First-principles data

When Mg3Pt3Ga2 (Immm) is calculated with PET-OMat-S (machine-learned potential) (remark: without LO-TO splitting), the highest-frequency Γ mode without LO–TO splitting is 327 cm⁻¹.
When BaPbTe2 (P4/mmm) is calculated with DFT (PBEsol), the C33 is 90.50 GPa, the C44 is 8.28 GPa, the Poisson's ratio (Voigt–Reuss–Hill average) is 0.288, the vL (polycrystal) is 3.054 km/s, the aggregate shear-wave velocity VS is 1.667 km/s and the Debye temperature derived from elastic moduli is 164.8 K.
We ran rSCAN on Ag2AuIn (P4/mmm) (remark: doubtful: it includes the strain energy of another functional's geometry) and found that its formation enthalpy is -0.11 eV per atom.
When Nb2RuCo3 (R-3m) is calculated with r2SCAN meta-GGA, the mean atomic volume is 13.2 Å3/atom.
When COTe (R3m) (+1% uniaxial deformation along [11-20]) is calculated with HSE06+D3 (remark: doubtful: the differences between the cells may be largely numerical noise or rounding; without LO-TO splitting), the highest-frequency Γ mode without LO–TO splitting is 2033 cm⁻¹.
We ran rVV10 on C6H6N2O4S (Cc) (+0.75% shear deformation between [001] and [010]) (remark: doubtful) and found that its directional harmonic mean hole mass ⟨1/mh*⟩⁻¹ is 3.092 m_0.
When Na2ZnBr4 (Cmmm) is calculated with r2SCAN meta-GGA (remark: doubtful), the directional harmonic mean hole mass ⟨1/mh*⟩⁻¹ is 1.219 m_0.
We ran PET-OMAD-S (machine-learned potential) on silica (Ia-3d) ((111) in-plane biaxial strain of -0.75%) and found that its mean atomic volume is 17.3 Å3/atom. Experimentally, unstrained SiO2 (P3221) has a volume of 12.54 Å³/atom (diffraction).
When Mg4MnCd3S4Te4 (Cm) (+1.5% uniaxial deformation along [010]) is calculated with r2SCAN meta-GGA, the lattice parameter a is 13.98 Å, the b lattice parameter is 8.829 Å, the unit-cell parameter c is 10.16 Å, the ρ_calc is 4.108 g/cm³, the average nearest-neighbor distance is 2.560 Å and the smallest first-neighbour distance of magnesium is 2.439 Å.
When Pb2CdSnTe4 (Cccm) (+1.6% strain along [100], no Poisson relaxation) is calculated with DFT (PBEsol), the electronic density of states near the Fermi level (within about 0.4 eV) is 0.135 states/eV per atom, the energy difference ΔE with respect to the unstrained lattice is 1.746 meV atom⁻¹ and the uniaxial stress (tension positive) is 1.187 GPa.
When MnSn6 (Cmcm) is calculated with r2SCAN meta-GGA, the mean atomic volume is 25.5 Å3/atom.
We ran DFT (PBEsol) on GaAl4PAs4 (R3m) and found that its mean atomic volume is 22.4 Å3/atom.
When SrSbO3 (C2/m) (at the lattice parameters of SrBiO3) is calculated with HSE06 hybrid DFT, the computed minimum vertical band gap is 2.662 eV and the median optical transition energy is 6.604 eV.
We ran r2SCAN meta-GGA on Ti2MoGe6 (C222) and found that its formation enthalpy is -0.30 eV per atom.
When IrRuNi4Al6 (I4mm) is calculated with HSEsol, the mean atomic volume is 12.1 Å3/atom.
We ran DFT (PBEsol) on CrNi7 (Fm-3m) and found that its electronic density of states near the Fermi level (within about 0.2 eV) is 1.685 states/eV per atom, its spin polarisation near the Fermi level is -19.82 % and its maximum site-projected spin moment is 1.852 Bohr magnetons.